First-principles data

## ReF5 [I4/m]
r2SCAN+rVV10 results
magnetic moment: 0.0 μB/atom

## CoFe(OH)₄ [#12]
r2SCAN+rVV10 results
largest site-resolved magnetic moment: 3.49 μB
saturation magnetic polarisation Js: 0.00 T
energy advantage of parallel spin alignment over the best alternative arrangement: -119 meV per magnetic atom

## Li₂GaAlO₄ [#12]
DFT-r2SCAN results
average volume per atom: 8 Å³ per atom

## KMnVO₄ [#82]
r2SCAN+U results
average volume per atom: 17 Å³ per atom
measured: KMnVO4 (P21/c): volume 14.10 Å³/atom (293 K, diffraction)

## W₃BP₂ [#189]
DFT-PBE results
average volume per atom: 14 Å³ per atom

## RbKIBr [#59]
DFT-PBE results
average volume per atom: 55 Å³ per atom

## CsNaMn₂As₂ [#129]
r2SCAN+rVV10 results
E_form: -0.7 eV per atom

## Sr₂CaMoO₆ [#14]
DFT-r2SCAN results
bulk modulus: 126 GPa

## Th₂GeO₆ [#142]
DFT-r2SCAN results
magnetic moment: 0.0 μB/atom

## MnBr₂ [#2]
r2SCAN+U+rVV10 results
magnetic moment: 1.1 μB/atom

## Hf₂NiIr₅ [#123]
DFT-r2SCAN results
ρ: 19.14 g/cm³
energy above the convex hull of competing phases: 0 meV/atom
cohesive energy: 7.41 eV per atom
density of states at the Fermi level: 0.60 per eV per atom

## TaVN [#156]
DFT-r2SCAN results
bulk modulus: 267 GPa